| crystal | space group | case | method | result | experimental value |
|---|---|---|---|---|---|
| scandium gallium oxide ScGa3O6 | R3, rhombohedral | - | PBEsol | hole mass (harmonic mean over directions) 1.843 m_e; energy of mixing from Sc2O3 and Ga2O3 in the R-3c structure 24.19 meV/atom | - |
| sodium telluride Na2Te | Pnma, orthorhombic | As substituting for Te (As(Te)), 1 in 8 | PET-OMat-S (machine-learned potential) | substitution energy 2.2 eV | - |
| rhombohedral perovskite NbKO3 | - | - | MACE-MPA-0 (machine-learned potential) | volume 14 Å³ per atom | NbKO3 (P4mm): volume = 12.98 Å³/atom (diffraction) |
| Al4GaInP4As2 | C2, monoclinic | - | GFN1-xTB (tight binding) | volume 22 Å³ per atom | - |
| intermetallic Nb3Au2 | - | slab cut parallel to the (001) plane, about 8 Å thick | PW91 | density of states within about 0.2 eV of the Fermi level 1.098 states/eV per atom | - |
| yttrium chloride YCl3 | C2/m, monoclinic | 2D form, 1 layer | vdW-DF-cx | electron affinity 3.4 eV | - |
| lithium sulfide Li2S | Immm, orthorhombic | under +3.6% of biaxial strain in the (110) plane | PBE | lattice constant a 3.996 Å; lattice constant b 4.177 Å; lattice constant c 5.907 Å | - |
| intermetallic PtNiCu2(110) surface | Pmm2, orthorhombic | 4.2 Å film | PBEsol | surface energy 1.9 J/m² | - |